We ran DFT (r2SCAN) on ordered CaSe0.8Te0.2(001) (I4/m) (film thickness 11.9 Å) and found that its E_vac − E_CBM is 2.5 eV.
When the neutral gallium vacancy in MgRhGa (P31m) (supercell of 27 atoms) is calculated with hybrid DFT (HSE06), the electronic DOS in a window of about ±0.4 eV centered on the Fermi energy is 0.311 states/eV per atom.
We ran r2SCAN+SOC on the (11-20) surface of Ta2NbWC2 (P3m1) (7.7 Å film) and found that its electronic DOS in a window of about ±0.2 eV centered on the Fermi energy is 0.623 states/eV per atom.
We ran DFT (r2SCAN) on FePt4(100) (I4/m) (film thickness 6.1 Å) and found that its work function Φ is 5.1 eV.
We ran hybrid DFT (HSE06) on TlSbP2S6 (P21) and found that its unit-cell edge length a is 6.700 Å, its unit-cell edge length b is 8.044 Å and its c-axis lattice parameter is 9.822 Å. In experiments on TlSbP2S6 (P21), a = 6.596, b = 7.588, c = 9.669 Å (293 K, powder X-ray diffraction, on the paper's own axes).
When LaPd2Ga(10-10) (P6_3/mmc) (film thickness 11.4 Å) is calculated with HISS (remark: doubtful: it includes the strain energy of another functional's geometry), the surface energy γ is 1.4 J/m².
When neutral interstitial copper in SrPtCuAs2 (P4/nmm) (supercell of 30 atoms) is calculated with DFT (PBEsol), the electronic DOS in a window of about ±0.4 eV centered on the Fermi energy is 0.266 states/eV per atom.
When a neutral hydrogen interstitial defect in Cs2AgCl3 (Pnma) (supercell of 48 atoms) is calculated with DFT (PBEsol), the total spin moment ms of the cell is 1 μ_B and the maximum local spin moment is 0.214 μ_B.
We ran DFT (PBEsol) on Ba2Pt2Ga3Sn (P1) and found that its atomic volume is 24 Å³ per atom.
When Sn substituting for Mg in geikielite (MgTiO3) (R-3) (1 in 8) is calculated with hybrid DFT (HSE06), the calculated widest gap in the density of states around EF is 2.951 eV and the calculated energy gap between occupied and unoccupied states is 2.245 eV. As measured, undoped MgTiO3 (R-3) has a band gap of 3.7 eV (298 K).
We ran DFT (r2SCAN) on CeRuSn(001) (C2/m) (film thickness 14.4 Å) and found that its electronic DOS in a window of about ±0.2 eV centered on the Fermi energy is 0.896 states/eV per atom.
We ran DFT (r2SCAN) on the (110) surface of Ti3Se4 (C2/m) (13.3 Å film) and found that its electronic DOS in a window of about ±0.2 eV centered on the Fermi energy is 0.712 states/eV per atom.
When Mo12CoIr3 (Fm-3) is calculated with DFT (PBEsol), the electronic DOS in a window of about ±0.4 eV centered on the Fermi energy is 1.066 states/eV per atom, the electron spin polarization in an energy window around EF is -5.95 %, the maximum local spin moment is 1.141 μ_B and the ΔE_mix vs. Pm-3n Mo3Ir and Pm-3n Mo3Co is 0.425 meV atom⁻¹.
When Ra2Mg2SbPH2 (Pm) is calculated with SOGGA, the calculated energy gap is 1.4 eV.
We ran DFT (r2SCAN) on La8SiSb5Bi2 (Fmmm) (middle impurity pair) and found that its shortest Si–Si distance is 6.491 Å.
We ran rev-vdW-DF2 on the (0001) surface of Au6AgSn8 (R-3) (12.5 Å film) (remark: doubtful: it includes the strain energy of another functional's geometry) and found that its surface energy γ is 0.4 J/m².